First-principles data

| Formula | Space group | Theory | Result | experiment |
|---|---|---|---|---|
| Ga2 Mg1 Se4 | I-42m, no. 121 | HSE06+D3 | computed min. direct gap 2.28 eV; crystallographic density Dx 4.73 g/cm3; energy relative to the most stable decomposition products 22 meV/atom | Ga2 Mg1 Se4 (defect chalcopyrite-like, tetragonal, I-4): band gap = 2.96 eV (powder, 300 K, UV-Vis-NIR diffuse reflectance) |
| KLaGeSe4 | P21 | HSE06 hybrid DFT | computed min. direct gap 2.59 eV | - |
| F5 K1 Te1 | Pbcm, no. 57 | HSE06 hybrid DFT | computed min. direct gap 7.00 eV; computed SOC-corrected band gap 6.79 eV | - |
| normal spinel MgAl2O4 | - | HSE06 hybrid DFT | computed min. direct gap 7.19 eV | - |
| monoclinic RbTaO3 | C2/m | HSE06 hybrid DFT | computed min. direct gap 5.27 eV | - |
| K2 O3 Si1 | Cmcm, no. 63 | HSE06 hybrid DFT | computed min. direct gap 5.68 eV | - |
| CsNaS2 | P63/mmc | HSE06 hybrid DFT | computed min. direct gap 2.05 eV | - |
| Ag3 Bi5 Br12 | R3, no. 146 | HSE06 hybrid DFT | computed min. direct gap 2.26 eV | - |
| chalcopyrite CuAlTe2 | - | HSE06+D3 | computed min. direct gap 2.27 eV; crystallographic density Dx 5.46 g/cm3; energy relative to the most stable decomposition products -46 meV/atom | band gap = 2.06 eV, density = 5.5 g/cm³ (chalcopyrite) |
| Cd1 Ge1 S4 Sr1 | I-4, no. 82 | r2SCAN meta-GGA | computed min. direct gap 2.23 eV | Cd1 Ge1 S4 Sr1 (orthorhombic, Ama2): band gap = 2.6 eV |
| Pb6O(BO3)3Br | Pbcm | HSE06 hybrid DFT | computed min. direct gap 3.96 eV | - |
| Au1 F6 K1 | R-3, no. 148 | r2SCAN meta-GGA | computed min. direct gap 2.81 eV | - |